First-principles data

At the DD-r2SCANH level, a boron-for-silicon substitution (B_Si) (site 1 of 2) in two-layer pseudowollastonite (CaSiO3) (C2/c) (1-in-6 replacement) (remark: doubtful) shows a calculated largest E_g near the Fermi energy of 4.910 eV. At the HSE06 level, a neutral vacant indium site (Vac_In) (6-fold site) in a sheet of In3Se4 (28-atom simulation cell) shows a N(E) within ~0.4 eV of E_F of 0.062 states/eV per atom. At the SevenNet-l3i5 (machine-learned potential) level, neutral hydrogen at an interstitial site (H_i) in InGa2As2Sb (Cm) (36 atoms per supercell, pure elements as reference) shows a formation enthalpy of 1.0 eV. According to PBEsol, SnZn3S4 (P-43m) has a ΔH_f of -0.6 eV/atom. According to r²SCAN, a neutral vacant palladium site (Vac_Pd) in BaPdSb2 (P21/m) (32-atom simulation cell) has an average outward breathing displacement of the defect's nearest neighbours of -0.001 angstrom and a greatest distance moved by any host atom of 0.062 angstrom. At the r²SCAN level, CaPtGe (P213) shows a N(E) within ~0.4 eV of E_F of 0.275 states/eV per atom, a Hill-averaged shear modulus G_H of 13.14 GPa, an aggregate Young's modulus Y (VRH) of 37.42 GPa, a C11 of 88.34 GPa, a C12 of 79.60 GPa and a C44 of 26.29 GPa. According to LAK, neutral oxygen at an interstitial site (O_i) in BaHSI (P63mc) (32 atoms per supercell, pure elements as reference) (remark: doubtful: it includes the strain energy of another functional's geometry) has a formation enthalpy of -1.1 eV. According to HSE06, a (010)-oriented K2CuNbSe4 surface (Fddd) (10.0 Å thick film) has a mean NN distance of 2.628 angstrom, a vertical distance between the film's topmost and bottommost nuclei of 9.455 angstrom and a minimum interatomic distance of 2.387 angstrom. According to LC-ωPBE, Fe substituting for Ge in post-perovskite MgGeO3 (Cmcm) (25% Fe) (remark: doubtful: the run may have ended in a false, metastable or unconverged electronic or spin state) has a calculated largest E_g near the Fermi energy of 8.685 eV, a calculated ε(lowest unoccupied) − ε(highest occupied) of 8.685 eV, a total magnetization of the cell of 2 μ_B and a maximum local spin moment of 1.804 μ_B. As measured, undoped MgGeO3 (Pbca) has an optical gap of 5.68 eV (polycrystal, 295 K, diffuse reflectance). According to r²SCAN, a cadmium-for-copper substitution (Cd_Cu) (next to 3 Ag, 3 Co and 6 Cu) in CoAg2Cu (P3m1) (8.33% Cd substitution) (remark: doubtful: the cells may differ in a second way, such as a distortion that only some of them made, so their differences needn't come from the stated change) has a N(E) within ~0.4 eV of E_F of 0.472 states/eV per atom, a spin polarisation of the electronic states near the Fermi level of -42.40 % and a total magnetization of the cell of 22.75 μ_B. At the HSE06 level, neutral nickel on the platinum site (Ni_Pt) (site 3 of 3) in Sr2Pt4NiGe3 (P-4m2) (30-atom simulation cell) shows a N(E) within ~0.4 eV of E_F of 0.483 states/eV per atom. According to HSEsol+SOC, an isolated sheet of HfSn3S4Se4 (Cm) (1L) has a calculated smallest direct gap of 1.246 eV. At the HSE06 level, a neutral vacant selenium site (Vac_Se) (site 1 of 2) in LiAlSe2 (Pna21) (32-atom simulation cell) shows an average outward breathing displacement of the defect's nearest neighbours of -0.105 angstrom and a greatest distance moved by any host atom of 0.576 angstrom. According to rSCAN, VTeI (P21/m) has a hole effective mass m_h* harmonically averaged over directions of 1.114 mₑ and a maximum local spin moment of 2.119 μ_B. At the LDA level, a sheet of W3MoS4Te4 (Cm) (1 layer) shows an ionization energy of 5.3 eV. At the r²SCAN level, Sr2GaTe4 (P21/m) shows a N(E) within ~0.4 eV of E_F of 0.075 states/eV per atom. At the LDA level, an isolated sheet of VTeSe4 (C2/m) (2L) shows a vacuum work function of 5.6 eV. At the r²SCAN level, a neutral vacant nitrogen site (Vac_N) (next to 3 Sc and 3 Y) in YSc2AlN4 (R-3m) (32 atoms per supercell, pure elements as reference) shows a formation enthalpy of 4.2 eV. At the PET-OMat-S (machine-learned potential) level, neutral ruthenium on the platinum site (Ru_Pt) in WRu2Pt (P4/mmm) (32 atoms per supercell, pure elements as reference) shows a formation enthalpy of 0.5 eV. According to r²SCAN, W2AlInO8 (P-3m1) has a CBM effective mass of 1.89 mₑ. At the PBEsol level, a neutral Al-on-Ag antisite in Ag3Al4 (R3) (28-atom cell) shows a N(E) within ~0.4 eV of E_F of 0.339 states/eV per atom. According to MACE-MPA-0 (machine-learned potential), a silver-for-palladium substitution (Ag_Pd) (5-fold site) in Sr2Pd3AlSi4 (C222) (1-in-9 replacement) has a substitution energy of 1.4 eV. According to r²SCAN, a gallium-for-germanium substitution (Ga_Ge) in Cu2GeTe3 (Cc) (1-in-6 replacement) has a substitution energy of -1.1 eV. At the r²SCAN level, CaSc4Ga5 (P4/mmm) shows an average volume per atom of 20 Å³ per atom. According to PBE0-1/3, a vanadium-for-gallium substitution in TlSe-type In0.5Ga0.5Te (I4/mcm) (1-in-8 replacement) has a calculated largest E_g near the Fermi energy of 1.043 eV, a calculated ε(lowest unoccupied) − ε(highest occupied) of 1.043 eV, a total magnetization of the cell of 2 μ_B and a maximum local spin moment of 2.110 μ_B. According to r²SCAN, VMnIr2 (P4/mmm) (remark: doubtful) has a N(E) within ~0.4 eV of E_F of 0.813 states/eV per atom, a spin polarisation of the electronic states near the Fermi level of -36.56 % and a maximum local spin moment of 3.213 μ_B. At the HISS level, In2Sn3S7 (P21/m) shows a calculated largest E_g near the Fermi energy of 1.218 eV and a calculated ε(lowest unoccupied) − ε(highest occupied) of 1.218 eV. According to HSE06, a (110)-oriented MgInSnBi surface (P4mm) (9.7 Å thick film) (remark: doubtful) has a N(E) within ~0.2 eV of E_F of 0.325 states/eV per atom. According to r²SCAN, a neutral vacant lithium site (Vac_Li) in LiZn2GaO4 (I-42m) (32-atom simulation cell) has a total magnetization of the cell of 1 μ_B and a maximum local spin moment of 0.175 μ_B. According to PBEsol, a gallium-for-boron substitution (Ga_B) in orthorhombic RuB2 (12.5% Ga substitution) has a N(E) within ~0.4 eV of E_F of 0.270 states/eV per atom. At the HISS level, triclinic CuWO4 (remark: not the ground state) shows a calculated ε(lowest unoccupied) − ε(highest occupied) of 3.875 eV and a maximum local spin moment of 0.814 μ_B. Experiment gives it an ordered moment of 0.67 μB (triclinic cuproscheelite, for Cu). According to HSE06, a (010)-oriented Pd2NiTe2 surface (Ibam) (16.9 Å thick film) has a vacuum work function of 4.8 eV.